DFT results

compound	space group	case	functional	remark	result	observed
NaCl-type gallium(III) nitride	-	-	GGA-PBEsol	-	density 7.392 g/cm³; mean distance to the nearest neighbour 2.111 Å; lattice constant a 4.222 Å; mean distance from the Ga site to its 6 nearest neighbours 2.111 Å	GaN (zincblende, wurtzite): density 6.1 g/cm³ (300 K)
trigonal TaW$_3$S$_4$Se$_4$	P3m1	-	PBE+D3(BJ)	-	density 8.606 g/cm³; mean distance to the nearest neighbour 2.476 Å; lattice constant a 3.251 Å; lattice constant c 24.81 Å; mean distance from the Ta site to its 6 nearest neighbours 2.509 Å	-
bcc Si	Im-3m	-	rev-vdW-DF2	-	density 3.116 g/cm³; mean distance to the nearest neighbour 2.689 Å; lattice constant a 3.105 Å; shortest distance from Si to another atom 2.689 Å	Si (phase not stated): density 2.33 g/cm³ (p+ diffused layer)
hexagonal TiHI	P6$_3$/mmc	-	GGA-PBE	-	density 3.916 g/cm³; mean distance to the nearest neighbour 2.152 Å; lattice constant a 4.854 Å; lattice constant c 7.306 Å; mean distance from the Ti site to its 2 nearest neighbours 1.827 Å	-
HgMn3S4	P-3m1	at 1.5 GPa	GGA-PBE	-	density 5.986 g/cm³; mean distance to the nearest neighbour 2.457 Å; mean distance from the Hg site to its 6 nearest neighbours 3.285 Å	-
CsCl-type MnPt	-	-	GGA-PBEsol	not the ground state	density 14.25 g/cm³; mean distance to the nearest neighbour 2.665 Å; lattice constant a 3.077 Å; shortest distance from Pt to another atom 2.665 Å	-
rhombohedral Cd$_2$SeTe	R$\bar{3}$m	-	GGA-PBE	-	density 6.838 g/cm³; mean distance to the nearest neighbour 2.937 Å; lattice constant a 4.177 Å; lattice constant c 20.80 Å; mean distance from the Cd site to its 6 nearest neighbours 2.971 Å	-
Al4PN3	P-43m	-	LDA	-	density 3.048 g/cm³; mean distance to the nearest neighbour 1.976 Å; lattice constant a 4.619 Å; mean distance from the Al site to its 4 nearest neighbours 2.006 Å	-
hexagonal Mg-Zr-Hg compound MgZrHg$_6$	P$\bar{6}$m2	-	GGA-PBE	-	density 12.24 g/cm³; mean distance to the nearest neighbour 3.063 Å; lattice constant a 6.487 Å; lattice constant c 4.912 Å; mean distance from the Zr site to its 12 nearest neighbours 3.155 Å	-
cubic cesium tungsten sulfide CsW$_2$S$_6$	Fd$\bar{3}$m	-	GGA-PBE	-	density 4.584 g/cm³; mean distance to the nearest neighbour 2.546 Å; lattice constant a 12.62 Å; mean distance from the S site to its 2 nearest neighbours 2.374 Å	-
tetragonal lanthanum silver copper germanide La$_2$AgCuGe$_4$	P$\bar{4}$m2	-	GGA-PBE	-	density 6.777 g/cm³; mean distance to the nearest neighbour 2.832 Å; lattice constant a 4.202 Å; lattice constant c 10.27 Å; mean distance from the Ge site to its first shell of neighbours 2.939 Å	-
face-centered cubic ruthenium metal	-	-	GGA-PBEsol	-	density 12.56 g/cm³; mean distance to the nearest neighbour 2.663 Å; lattice constant a 3.767 Å; shortest distance from Ru to another atom 2.663 Å	Ru (P63/mmc): density 12.44 g/cm³
stishovite (SiO2)	P42/mnm	-	r²SCAN	-	density 4.269 g/cm³; mean distance to the nearest neighbour 1.760 Å; lattice constant a 4.185 Å; lattice constant c 2.669 Å; mean distance from the Si site to its 6 nearest neighbours 1.777 Å	density 4.28 g/cm³ (stishovite, 298 K, crystallographic), a = 4.177, c = 2.666 Å (diffraction)
tetragonal lead calcium copper selenide PbCaCu$_2$Se$_4$	P4/mmm	-	GGA-PBE	-	density 5.960 g/cm³; mean distance to the nearest neighbour 2.639 Å; lattice constant a 4.876 Å; lattice constant c 8.088 Å; mean distance from the Pb site to its 8 nearest neighbours 3.215 Å	-
hexagonal ZnTe (zinc telluride)	P6$_3$/mmc	-	GGA-PBE	-	density 6.608 g/cm³; mean distance to the nearest neighbour 2.894 Å; lattice constant a 4.088 Å; lattice constant c 6.703 Å; mean distance from the Zn site to its 8 nearest neighbours 3.009 Å	ZnTe (zincblende, F-43m): density 5.7 g/cm³
La2AgZn	P4/mmm	-	GGA-PBE	-	density 6.848 g/cm³; mean distance to the nearest neighbour 3.270 Å; lattice constant a 3.814 Å; lattice constant c 7.519 Å; mean distance from the Ag site to its 8 nearest neighbours 3.322 Å	-
gamma-molybdenum monocarbide	P$\bar{6}$m2	at p = 10 GPa	GGA-PBE	-	density 8.846 g/cm³; mean distance to the nearest neighbour 2.179 Å; shortest distance from Mo to another atom 2.179 Å	MoC (WC type, P-6m2) at ambient pressure: density 8.774 g/cm³ (298 K, theoretical, from lattice constants)
BaSrRhO4	I4mm	-	GGA-PBE	-	density 6.233 g/cm³; mean distance to the nearest neighbour 2.190 Å; lattice constant a 3.986 Å; lattice constant c 13.14 Å; mean distance from the Rh site to its 6 nearest neighbours 2.024 Å	-
SiGe15	P3m1	-	GGA-PBEsol	-	density 5.100 g/cm³; mean distance to the nearest neighbour 2.449 Å; lattice constant a 4.000 Å; lattice constant c 26.25 Å; mean distance from the Si site to its 4 nearest neighbours 2.433 Å	-
hexagonal hafnium tungsten nitride HfWN$_2$	P$\bar{6}$m2	-	GGA-PBE	-	density 14.59 g/cm³; mean distance to the nearest neighbour 2.211 Å; lattice constant a 2.948 Å; lattice constant c 5.906 Å; mean distance from the W site to its 6 nearest neighbours 2.166 Å	-
cubic potassium arsenide KAs$_2$	Fd$\bar{3}$m	-	r²SCAN	-	density 4.381 g/cm³; mean distance to the nearest neighbour 3.105 Å; lattice constant a 8.306 Å; mean distance from the As site to its 6 nearest neighbours 2.937 Å	-
TiRe3S4Te4	R3m	-	r²SCAN	-	density 7.674 g/cm³; mean distance to the nearest neighbour 2.471 Å; lattice constant a 7.023 Å; lattice constant c 18.92 Å; mean distance from the Ti site to its 3 nearest neighbours 2.308 Å	-
trigonal MoNbS$_3$Se	P3m1	-	PBE+D3(BJ)	-	density 5.447 g/cm³; mean distance to the nearest neighbour 2.453 Å; lattice constant a 3.257 Å; lattice constant c 12.08 Å; mean distance from the Nb site to its 6 nearest neighbours 2.456 Å	-
orthorhombic titanium vanadium silicide TiVSi$_2$	Pmm2	-	r²SCAN	-	density 4.642 g/cm³; mean distance to the nearest neighbour 2.581 Å; lattice constant a 2.799 Å; lattice constant b 4.058 Å; lattice constant c 4.882 Å; mean distance from the V site to its 12 nearest neighbours 2.691 Å	-
rhombohedral MgB$_2$SnO$_6$	R$\bar{3}$	-	GGA-PBE	-	density 4.356 g/cm³; mean distance to the nearest neighbour 1.533 Å; lattice constant a 4.766 Å; lattice constant c 15.15 Å; mean distance from the Mg site to its 6 nearest neighbours 2.133 Å	a = 4.707, c = 14.93 Å (diffraction)
tetragonal SnSiO$_4$	P$\bar{4}$2$_1$m	-	GGA-PBE	-	density 5.722 g/cm³; mean distance to the nearest neighbour 1.847 Å; lattice constant a 4.525 Å; lattice constant c 5.975 Å; mean distance from the Sn site to its 6 nearest neighbours 2.061 Å	-
hexagonal Ru$_2$Pd$_2$GeSi	P$\bar{6}$m2	-	GGA-PBEsol	-	density 10.41 g/cm³; mean distance to the nearest neighbour 2.499 Å; lattice constant a 4.170 Å; lattice constant c 5.463 Å; mean distance from the Ru site to its 14 nearest neighbours 2.763 Å	-
trigonal TaSiC$_2$	P3m1	ordered P3m1 structure with 38% unlike-atom pairs	GGA-PBEsol	-	density 7.946 g/cm³; mean distance to the nearest neighbour 1.960 Å; lattice constant a 3.204 Å; lattice constant c 21.91 Å	-
Ta3SiC4	P-43m	+2% uniaxial strain along [001]	r²SCAN	-	density 9.696 g/cm³; mean distance to the nearest neighbour 1.989 Å; shortest distance from Ta to its first shell of neighbours 2.093 Å; longest distance from Ta to its first shell of neighbours 2.095 Å; mean transverse strain -0.713 %	-
rhombohedral ReSeTe	R3m	-	PBE+D3(BJ)	-	density 10.23 g/cm³; mean distance to the nearest neighbour 2.581 Å; lattice constant a 3.298 Å; lattice constant c 20.30 Å; mean distance from the Re site to its 6 nearest neighbours 2.623 Å	-
rhombohedral Mg$_2$SSe	R3m	-	r²SCAN	-	density 2.724 g/cm³; mean distance to the nearest neighbour 2.480 Å	-
tetragonal Ti-Ta-Ru-Ni compound Ti$_2$Ta$_2$Ru$_5$Ni	P4mm	-	GGA-PBEsol	-	density 11.88 g/cm³; mean distance to the nearest neighbour 2.617 Å; lattice constant a 3.105 Å; lattice constant c 14.82 Å; mean distance from the Ru site to its first shell of neighbours 2.804 Å	-